First-principles data

| Compound | Symmetry | Theory | Remark | Result | measured |
|---|---|---|---|---|---|
| triclinic C₁₈H₁₆O₄ | #2 | r²SCAN+rVV10 | - | mean Bader charge (C) 0.21 e; mean Bader charge (H) 0.06 e; mean Bader charge (O) -1.18 e | - |
| trigonal KCaSbI₆ | #149 | r²SCAN+rVV10 | - | hole mass (in the ab plane) 5.7 m_e; hole mass (along c) 2.3 m_e | - |
| monoclinic Sr₂VF₆ | #14 | r²SCAN+U | - | gap slope with pressure 155 meV/GPa; calculated gap slope with log volume -5.16 eV; calculated least direct gap slope with log volume -5.16 eV; log moment slope with log volume 0.00; hydrostatic bulk modulus 33.3 GPa | - |
| orthorhombic CaCuAl | #57 | r²SCAN | - | elastic constant (C11) 97.3 GPa; elastic constant (C12) 38.5 GPa; elastic constant (C13) 27.2 GPa; elastic constant (C22) 110 GPa; elastic constant (C23) 55.2 GPa; elastic constant (C33) 103 GPa | - |
| tetragonal FePt₁₂Cu₃ | #123 | r²SCAN | metallic, and in good metals electrons carry most of the heat | bulk over shear modulus 3.07; longitudinal sound speed 4.36 km/s; transverse sound speed 2.08 km/s; mean sound speed 2.34 km/s; Debye temperature 285 K; minimum lattice thermal conductivity 0.80 W/(m K) | - |
| tetragonal Ba₅Sb₃H | #140 | r²SCAN+rVV10 | - | nearest neighbours (Ba–H) 2.63 Å; nearest neighbours (Ba–Sb) 3.39 Å | - |
| trigonal Na₆Mn₃Br₁₄ | #143 | r²SCAN+U+rVV10 | - | volume 29.4 Å³ per atom | - |
| monoclinic potassium yttrium polyphosphate (KYP₄O₁₂) | #4 | r²SCAN | - | distance to the next valence band 0.01 eV | - |
| BaCa2Zn | P4mm | r²SCAN | - | formation energy -0.10 eV per atom | - |
| orthorhombic Ti₂PdZn₂ | #65 | r²SCAN | - | shear modulus 50.1 GPa; Young's modulus 133 GPa; Poisson ratio 0.33; density 7.29 g/cm³; hydrostatic bulk modulus 129 GPa; universal anisotropy index 5.0 | - |
| triclinic V₄O₇F₅ | #1 | r²SCAN+U | - | Neel temperature 6.2 K; mean field temperature 32 K; Curie Weiss temperature -28 K; magnon bandwidth 18 meV; fastest magnon speed 13 km/s | - |
| SbBrF8 | Pcca | r²SCAN+rVV10 | - | volume 14.9 Å³ per atom | volume 16.10 Å³/atom (diffraction) |